Measurements on HZn2AsO5 (Pnnm) find a formation enthalpy of -1402 kJ/mol (powder, 298.15 K, acid-solution calorimetry in 5 N HCl). When HZn2AsO5 in P-1 is calculated with MACE-MPA-0 (machine-learned potential), the formation enthalpy is -1.48 eV/atom.
When Al2ZnSe4 in Fd-3m is calculated with PBEsol, the formation enthalpy is -0.80 eV/atom.
Measurements on SnO2 (rutile, P42/mnm) find a formation enthalpy of -138.8 kcal/mol, or -2.006 eV/atom. We ran PBE on SnO2 in I-42d and found that its formation enthalpy is -1.31 eV/atom.
When chalcopyrite MgSiN2 is calculated with PBE, the formation enthalpy is -1.16 eV/atom.
Measurements on CdTe (F-43m) find a formation enthalpy of -92.5 kJ/mol (single crystal, 298 K). We ran PBE on CdTe and found that its formation enthalpy is -0.46 eV/atom.
When ZrSiGeO6 in P2 is calculated with PBEsol, the formation enthalpy is -2.57 eV/atom.
When GaAl in Cmmm is calculated with BLYP (remark: doubtful: it includes the strain energy of another functional's geometry), the formation enthalpy is 0.13 eV/atom.
When Al2InPAs2 in I-4m2 is calculated with revTPSS (remark: doubtful: it includes the strain energy of another functional's geometry), the formation enthalpy is -0.37 eV/atom.
Experimentally, Li2H2SeO5 (P21) has a formation enthalpy of -1420 kJ/mol (single crystal, 298.15 K, solution calorimetry). We ran PBEsol on Li2H2SeO5 in P21 and found that its formation enthalpy is -1.40 eV/atom.
We ran SevenNet-0 (machine-learned potential) on AlGa2As2Sb in Imm2 and found that its formation enthalpy is -0.30 eV/atom.
We ran PET-OMat-S (machine-learned potential) on PdPtSi2 in Pm and found that its formation enthalpy is -0.60 eV/atom.
When InB2Al3P6 in Cm is calculated with PET-OMat-S (machine-learned potential), the formation enthalpy is -0.29 eV/atom.
We ran MACE-MPA-0 (machine-learned potential) on AlGaP2O8 in C2 and found that its formation enthalpy is -2.58 eV/atom.
When InGa2AlO6 in R3 is calculated with MACE-MPA-0 (machine-learned potential), the formation enthalpy is -2.19 eV/atom.
When MgZnGa3AlO8 in R3m is calculated with PBEsol+D3(BJ) (remark: doubtful: it includes the strain energy of another functional's geometry), the formation enthalpy is -2.28 eV/atom.
We ran MACE-MPA-0 (machine-learned potential) on a 2D sheet of MoSSe in P3m1 (1L) (remark: doubtful: it includes the strain energy of another functional's geometry) and found that its formation enthalpy is -0.76 eV/atom.